Computed values

B3LYP predicts that Cs2W3O9(TeO3) in P63 has a K_0 of 47 GPa. When NaBePO4 (P21/c) is measured, the refractive index is 1.56 (beryllonite, mean of principal indices) and the size of the birefringence is 0.009 (beryllonite, single crystal, at 589 nm). RPBE predicts that beryllonite (NaBePO4) in P21/c (remark: of the electrons alone, at long wavelengths) has a refraction index of 1.57 and a refractive index anisotropy (Δn) of 0.00959. As measured, CaCl2 (Pnnm) has a = 6.261, b = 6.429, c = 4.167 Å (298 K, X-ray powder diffraction, on the paper's own axes). r²SCAN gives orthorhombic CaCl2 in Pnnm an a of 6.249 angstrom, a b-axis lattice constant of 6.491 angstrom and a cell length c of 4.155 angstrom. HSEsol predicts that TaCl5 in C2/m has an a of 19.346 angstrom, a b-axis lattice constant of 18.275 angstrom, a cell length c of 6.147 angstrom and a ∠(a, c) of 90.64 degrees. As measured, InVO4 (Cmcm) has a bulk modulus of 69 GPa (powder, synchrotron X-ray diffraction in a diamond-anvil cell). HSE06, Reuss's bound, as under hydrostatic pressure predicts that InVO4 in Cmcm has a K_0 of 84 GPa. As measured, BiVO4 (C2/c) has a bulk modulus of 150 GPa. PBE, Reuss's bound, as under hydrostatic pressure gives tetragonal zircon BiVO4 in I4_1/amd a K_0 of 103 GPa. When Co3O4 (Fd-3m) is measured, the formation enthalpy is -866.7 kJ/mol (298 K). LAK predicts that cubic Co3O4 has a ΔE_f of -1.52 eV per atom. GGA-PBE gives CaTe2O5 in P2_1/c (remark: of the electrons alone, at long wavelengths) a refraction index of 1.91 and a refractive index anisotropy (Δn) of 0.197. r²SCAN gives BaTi5O11 in P2_1/c a computed minimum vertical gap between the valence and conduction bands of 3.14 eV. HSE06+D3 predicts that Cu3CdTi4O12 in Im-3 has a computed band-gap energy of 3.27 eV. In experiments on EuTe (Fm-3m), a = 6.603 Å (NaCl type). r2SCAN+D4 predicts that rock-salt EuTe in Fm-3m has an a of 6.532 angstrom. Measurements on NaCrSi2O6 (C2/c) find a volume of 10.47 Å³/atom (diffraction). GGA-PBE predicts that NaCrSi2O6 in C2/c has a cell volume per atom of 10.8 Å^3/atom. Measurements on RuAs2 (Pnnm) find a band gap of 0.69 eV (powder, temperature-dependent resistivity). r2SCANh predicts that marcasite-type RuAs2 in Pnnm (on the r2SCAN structure) has a computed band-gap energy of 1.01 eV. Experiment gives EuSe (Fm-3m) a bulk modulus of 52 GPa (cubic). LAK gives rock-salt EuSe a K_0 of 38 GPa. Experiment gives Cs2TeI6 (Fm-3m) a = 11.709 Å (300 K, time-of-flight neutron powder diffraction). rVV10 gives vacancy-ordered double perovskite Cs2TeI6 an a of 11.729 angstrom. Measurements on CdSO4 (Pmn21) find a formation enthalpy of -933.5 kJ/mol (298 K). optB88-vdW predicts that alpha-CdSO4 has a ΔE_f of -1.46 eV per atom. In the lab, Mg (P63/mmc) shows a bulk modulus of 35.6 GPa (experimental value quoted from the AIP Handbook). RPA predicts that hcp Mg in P63/mmc (on the r2SCAN structure) has a K_0 of 39 GPa. r2SCAN0 predicts that LiMgVO4 in Cmcm (remark: of the electrons alone, at long wavelengths) has a refraction index of 1.78 and a refractive index anisotropy (Δn) of 0.0279. When Pb2MnO4 (P-421c) is measured, the volume is 14.98 Å³/atom (diffraction). LAK gives Pb2MnO4 in P-421c a cell volume per atom of 16.0 Å^3/atom. revPBE gives monoclinic TaNi3 a spin moment at the Ni site of 0.00 μ_B. Experimentally, FeBr2 (P-3m1) has a saturation moment per atom of 1.416 μB (in a saturating field, 4.2 K, magnetization above the metamagnetic transition at 3.15 T). revPBE+D3 predicts that FeBr2 in P-3m1 (remark: D3 may have made this false; in its own antiferromagnetic order) has a net spin moment of 0.00 Bohr magnetons per atom. Experimentally, Y2O3 (Ia-3) has a C44 of 67 GPa (cubic, single crystal, 298 K). revTPSS predicts that cubic Y2O3 in Ia-3 has a single-crystal elastic constant C33 of 210 GPa, a single-crystal elastic constant C44 of 70.7 GPa and a single-crystal elastic constant C66 of 70.7 GPa. As measured, CoSe2 (Pa-3) has a formation enthalpy of -105.5 kJ/mol (298.15 K, selected mean of calorimetric and electrochemical cell values). GGA-PBE predicts that cubic CoSe2 in Pa-3 has a ΔE_f of -0.28 eV per atom. RPA predicts that WAl4 in Cm (on the r2SCAN structure) has a ΔE_f of -0.18 eV per atom.